DFT results

compound; space group; case; theory; remark; result; experiment
(010)-oriented Li1 O3 Ta1 surface; Cmcm, orthorhombic; 7.5 Å thin film; MACE-MPA-0 (machine-learned potential); -; surface energy γ 2.67 J m⁻²; -
bcc Ag; -; -; GGA-PBEsol; doubtful; average DOS within approximately ±0.4 eV of the Fermi level 0.283 states/eV per atom; -
Co2ZrSi2; Fmmm; under -1% of biaxial strain in the (110) plane (on the ordered crystal's own axes); r2SCAN meta-GGA; -; average DOS within approximately ±0.4 eV of the Fermi level 0.497 states/eV per atom; -
(010)-oriented Ca1 Cd1 O8 S2 surface; Amm2, orthorhombic; 6.9 Å thin film; revPBE+D3; -; E_vac − E_CBM 3.19 eV; -
Cu2 Ga1 In1 Se4; I-4, tetragonal; tin-on-gallium substitution, 1 of 4 replaced; optB88-vdW; doubtful: it includes the strain energy of another functional's geometry; ΔE_sub 1.11 eV; -
ZrCuSi2; P4/nmm; neutral Zr vacancy, 32-atom cell; GGA-PBE; -; average DOS within approximately ±0.4 eV of the Fermi level 0.390 states/eV per atom; -
O4 Si1 Zr1; C2, monoclinic; -; PW91; -; calculated electronic band gap 4.98 eV; O4 Si1 Zr1 (body-centred tetragonal, I41/amd): band gap 6.5 eV (approximate experimental value)
GaBP2; R3m; neutral Ga-on-B antisite, 28-atom cell, from the pure elements; PBEsol+D3; doubtful: it includes the strain energy of another functional's geometry; formation energy E_f -0.74 eV; -
Ga2 Li2 Na4 Zn1; Cm, monoclinic; -; AM05; doubtful: it includes the strain energy of another functional's geometry; ΔH_mix relative to Na6ZnGa2 (C2/m) and Li6ZnGa2 (C2/m) 37.35 meV/atom; -
W3MoS4O4; Cm; -; HSE03; -; calculated electronic band gap 1.16 eV; -
WGe2SiO8; Immm; neutral O vacancy (next to 2 Ge and 1 W), 24-atom cell; GGA-PBE; -; average DOS within approximately ±0.4 eV of the Fermi level 0.246 states/eV per atom; -
Ca1 Pd2 Zn3; Cmmm, orthorhombic; -; GGA-PBE; -; formation energy per atom -0.54 eV/atom; -
Cd6 S1 Se5; R3, rhombohedral; -; r2SCAN meta-GGA; -; "calculated maximum bandgap in the neighbourhood of the Fermi energy 1.169 eV; calculated electronic gap between occupied and empty levels 1.169 eV"; -
InGaAsSb; R3m; (11-20) surface, 8.6 Å film; GGA-PBE; -; ionization potential (IP) 4.71 eV; -
ordered Sn0.625Si0.375; Cm, monoclinic; carbon-on-tin substitution (site 5 of 5), doped with 20% carbon; r2SCAN meta-GGA; -; "a-axis length 15.17 Å; b-axis lattice constant 4.072 Å; lattice parameter c 7.064 Å; average bond length at the dopant site (4 nearest neighbors) 2.326 Å; relative change in volume per atom -16.70 %"; -
O6 Pb1 Sn1 Ti1 Zr1; Imm2, orthorhombic; -; r2SCAN meta-GGA; -; orientationally averaged effective hole mass (harmonic average) 0.588 m_e; -
GaInO3; R-3; -; GGA-PBE; -; calculated minimum vertical band gap 1.900 eV; GaInO3 (β-Ga2O3 type, C2/m): band gap 3.3 eV (approximate)
ordered MgS0.25Se0.75; R3m, rhombohedral; antimony-on-selenium substitution (site 1 of 3), 1 of 12 replaced; DFT-LDA; -; "a-axis length 4.106 Å; lattice parameter c 40.98 Å; average bond length at the dopant site (4 nearest neighbors) 2.720 Å; relative change in volume per atom 1.713 %"; -
O4 Sn3 Zn1; Pmm2, orthorhombic; neutral zinc on the tin site (site 2 of 2), 32-atom supercell, elemental reference states; PBE+D3(BJ); -; formation energy E_f 0.82 eV; -
Ge2 Mo1 Si2 W1; C2/m, monoclinic; -; GGA-PBE; -; average DOS within approximately ±0.2 eV of the Fermi level 0.152 states/eV per atom; -
(110)-oriented full-Heusler VCo2Sn surface; -; 6.4 Å thin film; RPBE; doubtful: it includes the strain energy of another functional's geometry; surface energy γ 1.43 J m⁻²; -
Ge2 S3 Se5 Sn2; -; freestanding sheet; PBE+D3(BJ); doubtful; E_vac − E_CBM 5.60 eV; -
(0001)-oriented Ti surface; P6/mmm, hexagonal; 12.1 Å thin film; r2SCAN meta-GGA; -; average DOS within approximately ±0.2 eV of the Fermi level 0.832 states/eV per atom; -
(100)-oriented ferroelectric orthorhombic ZrO2 surface; -; 10.6 Å thin film; GGA-PBE; -; calculated minimum vertical band gap 3.779 eV; bulk ZrO2 (monoclinic, P21/c): smallest direct gap 5.3 eV (electron energy loss spectroscopy)